| compound | space group | system | theory | remark | result | experiment |
|---|---|---|---|---|---|---|
| TaSi5C6 | #156 | - | HSE06 | doubtful: it includes the strain energy of another functional's geometry | formation energy -0.2 eV/atom | - |
| scheelite-type calcium molybdate | - | (110)-plane biaxial strain: +0.5% | MACE-MPA-0 (machine-learned potential) | without LO-TO splitting | highest zone-center phonon 835 cm-1 | unstrained CaMoO4 (I41/a): highest zone-centre phonon 877 cm⁻¹ (Raman spectroscopy) |
| B2 ZnSc | - | - | LDA+U | - | volume 17 Å³/atom | volume 18.80 Å³/atom (diffraction) |
| Cu3Ti | #225 | - | MACE-MPA-0 (machine-learned potential) | - | volume 13 Å³/atom | - |
| HfNb2Ni6Ga3 | Immm | - | HISS | - | volume 13 Å³/atom | - |
| HSbS2 | #12 | (010)-plane biaxial strain: +1.6% | r²SCAN+D3(BJ) | - | energy relative to the unstrained cell 1.285 meV/atom; mean in-plane stress, positive in tension 0.582 GPa | - |
| TiNbTa | #74 | - | HSE06 | - | volume 18 Å³/atom | - |
| LaMn2Ge2N | Cmmm | +2% biaxial strain in the (001) plane, other dimensions held | HSE03 | - | calculated band gap 0.0 eV | - |
| D022 Pt3V | #139 | (100)-plane biaxial strain: +1% | PBEsol | - | lowest optical phonon at the zone centre (negative if imaginary) 110.8 cm⁻¹ | - |
| LaOH | R-3m | - | r²SCAN+D3(BJ) | - | calculated smallest direct gap 3.981 eV | - |
| GaAlSc4N2 | #187 | - | LDA | doubtful: it includes the strain energy of another functional's geometry | formation energy -1.4 eV/atom | - |
| Sr2Ga2Al2TeS7 | Cm | +2.4% uniaxial strain along [100] | r2SCAN | - | calculated band gap 3.2 eV | - |